{"formula": "calcite-type VBO3", "sg": "R-3c", "case": "spins alternating (0001) planes", "xc": "vdW-DF-C09", "cell volume per atom [Å3/atom]": 8.8, "experimental value": "VBO3 (R-3c): volume = 8.64 Å³/atom (diffraction)"}
{"formula": "HgZnOSe", "sg": "P3m1", "xc": "MACE-MPA-0 (machine-learned potential)", "cell volume per atom [Å3/atom]": 19.2}
{"formula": "trigonal Al4Te2SeS", "sg": "P3m1, no. 156", "xc": "LDA", "cell volume per atom [Å3/atom]": 26.2}
{"formula": "tetragonal SnGe", "sg": "I-4m2, no. 119", "xc": "PET-OMAD-S (machine-learned potential)", "cell volume per atom [Å3/atom]": 22.5}
{"formula": "cubic KNbO3", "xc": "PBE", "cell volume per atom [Å3/atom]": 13.0, "experimental value": "KNbO3 (P4mm): volume = 12.98 Å³/atom (diffraction)"}
{"formula": "anatase HfO2", "xc": "r2SCAN", "cell volume per atom [Å3/atom]": 13.8, "experimental value": "HfO2 (P21/c): volume = 11.53 Å³/atom (diffraction)"}
{"formula": "orthorhombic MgZn3O4", "sg": "Pmm2, no. 25", "xc": "PBEsol+U", "cell volume per atom [Å3/atom]": 11.9}
{"formula": "rhombohedral Ga3AlSb4", "sg": "R3m, no. 160", "xc": "PBEsol", "cell volume per atom [Å3/atom]": 28.8}
{"formula": "rhombohedral Mn3Co3S8", "sg": "R-3m, no. 166", "case": "biaxial ε∥ = +2.4%, (0001) plane", "xc": "PBE", "cell volume per atom [Å3/atom]": 16.0}
{"formula": "ZrPt3Si3Ge", "sg": "Pm", "xc": "PBEsol", "cell volume per atom [Å3/atom]": 15.8}
{"formula": "Pd2InSb", "sg": "Pmma", "case": "+2% biaxial strain in the (010) plane", "xc": "PBE", "cell volume per atom [Å3/atom]": 21.1}
{"formula": "tetragonal YAg2P2", "sg": "I4/mmm, no. 139", "xc": "vdW-DF", "cell volume per atom [Å3/atom]": 20.2}
{"formula": "rhombohedral Y2Sc2Al3N7", "sg": "R-3m, no. 166", "case": "biaxial ε∥ = +1.2%, (0001) plane", "xc": "PBE", "cell volume per atom [Å3/atom]": 11.3}
{"formula": "In3P2As", "sg": "Cc", "case": "-1% uniaxial strain along [001]", "xc": "PBEsol", "cell volume per atom [Å3/atom]": 26.1}
{"formula": "cubic LaIn3", "sg": "Pm-3m, no. 221", "xc": "vdW-DF-cx", "cell volume per atom [Å3/atom]": 26.5}
{"formula": "monoclinic Pb2P2O7", "sg": "P2_1/c, no. 14", "xc": "PBE", "cell volume per atom [Å3/atom]": 16.9, "experimental value": "Pb2P2O7 (P-1): volume = 13.86 Å³/atom (diffraction)"}
{"formula": "CaSrFeBiO6", "sg": "F-43m", "xc": "CHGNet 0.3.0 (machine-learned potential)", "remark": "not the ground state", "cell volume per atom [Å3/atom]": 13.7}
{"formula": "hexagonal Co4C2AsCl", "sg": "P-6m2, no. 187", "case": "pressure: 4 GPa", "xc": "r2SCAN", "cell volume per atom [Å3/atom]": 10.6}
{"formula": "hexagonal In2GaAlO6", "sg": "P-6m2, no. 187", "xc": "PBEsol", "cell volume per atom [Å3/atom]": 11.2}
{"formula": "As3Ga2AlN6", "sg": "Cm", "xc": "SevenNet-l3i5+D3(BJ) (machine-learned potential)", "cell volume per atom [Å3/atom]": 13.3}
{"formula": "tetragonal MgMnTe2", "sg": "P-4m2, no. 115", "xc": "PBE", "cell volume per atom [Å3/atom]": 32.6}
{"formula": "monoclinic Mg3CdZn4O8", "sg": "Pm, no. 6", "xc": "SevenNet-l3i5 (machine-learned potential)", "cell volume per atom [Å3/atom]": 12.9}
{"formula": "CuAu-I-type PtMn", "case": "uniaxial [001] strain of +2%", "xc": "PBEsol", "remark": "doubtful: the run may have ended in a false, metastable or unconverged electronic or spin state", "cell volume per atom [Å3/atom]": 14.0, "experimental value": "unstrained PtMn (P4/mmm): volume = 14.66 Å³/atom (diffraction)"}
{"formula": "rhombohedral Ca2Hg3Si", "sg": "R-3m, no. 166", "xc": "PET-OMAD-S (machine-learned potential)", "cell volume per atom [Å3/atom]": 22.7}